First-principles data

C14 Laves phase Tc2Sc in P6_3/mmc / r2SCAN / lattice parameter a: 5.217 Å / c: 8.541 Å / calculated density: 7.944 g/cm^3 / ⟨dNN⟩: 2.714 Å / smallest interatomic separation: 2.519 Å; vs expt.: a = 5.223, c = 8.571 Å (MgZn2 type (C14))
AlCrF6 in P-31c / r2SCAN / lattice parameter a: 4.728 Å / c: 8.716 Å
YbH2O2Cl in P2_1/m, S_Cl, 1 in 4 / r2SCAN / lattice parameter a: 6.300 Å / lattice parameter b: 3.573 Å / c: 6.658 Å / average distance from the dopant site to its 3 nearest neighbors: 2.206 Å / ΔV_atom/V_atom: 4.954 %
NbLiO2 in P6_3/mmc, Na_Nb, 1 in 8 / r2SCAN / lattice parameter a: 2.929 Å / c: 10.33 Å / average distance from the dopant site to its 6 nearest neighbors: 2.207 Å / ΔV_atom/V_atom: 0.824 %
Ni2RhIr in P4mm, Cu_Ni (next to 4 Ir and 8 Ni), 1 in 16 / PBEsol / lattice parameter a: 2.654 Å / c: 6.926 Å / average distance from the dopant site to its 12 nearest neighbors: 2.567 Å / ΔV_atom/V_atom: 0.244 %
TaCuAl6 in P4/mmm / r2SCAN / lattice parameter a: 3.885 Å / c: 8.065 Å
HoBa2SbO6 in Fm-3m / PBEsol (remark: not the ground state) / lattice parameter a: 8.393 Å; vs expt.: a = 8.412 Å (neutron powder diffraction)
CoFe2 in P-3m1 / PBEsol / lattice parameter a: 3.965 Å / c: 4.855 Å / calculated density: 8.572 g/cm^3 / ⟨dNN⟩: 2.425 Å / smallest interatomic separation: 2.424 Å
ScSe in P6_3/mmc / r2SCAN / lattice parameter a: 3.821 Å / c: 12.90 Å
GaPt2Ti in Pmmn, Zn_Ga, 1 in 8 / r2SCAN / lattice parameter a: 4.616 Å / lattice parameter b: 5.521 Å / c: 4.701 Å / average distance from the dopant site to its 12 nearest neighbors: 2.760 Å / ΔV_atom/V_atom: -0.247 %
tetragonal WCaO4, Te_Ca, 1 in 8 / HSE06 / lattice parameter a: 5.300 Å / c: 11.51 Å / average distance from the dopant site to its 8 nearest neighbors: 2.595 Å / ΔV_atom/V_atom: 2.199 %
rock-salt PbSe, Gd_Pb, 1 in 16 / PBEsol / lattice parameter a: 6.094 Å / average distance from the dopant site to its 6 nearest neighbors: 2.930 Å / ΔV_atom/V_atom: -0.445 %